Simulation summary

Formula  Space group  System  Functional  Cell volume per atom [Å³/atom]  experiment
LaZn3Si  I4mm, tetragonal  -  HSE  19.1  -
GaAlN2  R-3m, rhombohedral  +2.4% uniaxial strain along [11-20]  GGA-PBEsol  9.0  -
Mg2STe  R3m, rhombohedral  -  r²SCAN  27.8  -
SnSi7  Cm  -1.6% biaxial strain in the (001) plane  r²SCAN  21.3  -
2H-CuAlO2  -  -3% uniaxial strain along [1-100]  DFT-LDA  9.5  unstrained CuAlO2 (P63/mmc): volume 9.99 Å³/atom (diffraction)
Sr2La2O2S3  C2/m, monoclinic  -  MACE-MPA-0 (machine-learned potential)  25.2  -
AuCu  Pm-3m, cubic  -  DFT-LDA  13.9  AuCu (P4/mmm): volume 14.39 Å³/atom (diffraction)
TaVNi6  Cmmm  -  HSEsol  11.1  -
LiC2O2  C2/m, monoclinic  -  r²SCAN  11.0  -
In5GaAsPSb4  Cm  +1% uniaxial strain along [100]  r²SCAN+rVV10  30.9  -
RbNaCdS2  I-4m2, tetragonal  -  rSCAN  26.5  -
Ta4Ge3Sn  R3m, rhombohedral  -  r²SCAN+SOC  19.5  -
Rh2Ni3  Immm, orthorhombic  -1% biaxial strain in the (100) plane  r²SCAN  11.9  -
MgO  -  +2% uniaxial strain along [001]  r²SCAN  9.3  unstrained MgO (Fm-3m): volume 9.34 Å³/atom (296 K, diffraction)
BaEu4La  P4/mmm, tetragonal  -  HSE  51.7  -
SrHfN2  P4/nmm, tetragonal  -  PET-OMat-S (machine-learned potential)  16.9  -
Mo2TiSi3  Amm2, orthorhombic  +0.75% uniaxial strain along [010]  HSE  14.1  -
Cd6Te5Se  Cm, monoclinic  +1.5% biaxial strain in the (010) plane  HSE  34.8  -
PbGe4SeTe4  I4/mmm, tetragonal  -  GGA-PBEsol  26.3  -
InGaAs2  P3m1  -  AM05  25.6  -
ZnPb2I6  C2/m, monoclinic  -  DFT-LDA  37.1  -
hexagonal Pd2Ge  -  -  MS-B86bl  14.8  -
MgLu2O4  Imma, orthorhombic  -  HSE  13.3  -
KAgNaIrH6  F-43m, cubic  -  r²SCAN  11.2  -
SrNi2Si2  I4/mmm, tetragonal  -2.4% biaxial strain in the (001) plane  MACE-MPA-0 (machine-learned potential)  16.6  -
LaCo2SiGe  I4mm, tetragonal  -  r²SCAN+rVV10  16.3  -
ZnCd2HgS3Se  Pm  -  AM05  24.5  -
BaFeZnF6  P312, trigonal  -  HSE  16.0  -
OsAsSb  Pmn21  -  r²SCAN  19.3  -
In5As2Sb3  Imm2, orthorhombic  -3% biaxial strain in the (001) plane  DFT-LDA  30.5  -
ZrO2  Pca21, orthorhombic  +1% biaxial strain in the (010) plane  rigid-ion Morse (force field)  11.6  unstrained ZrO2 (Pca21): volume 11.28 Å³/atom (diffraction)
Cs2SnZn2Te4  C2/m, monoclinic  -  PBEsol+U  34.6  -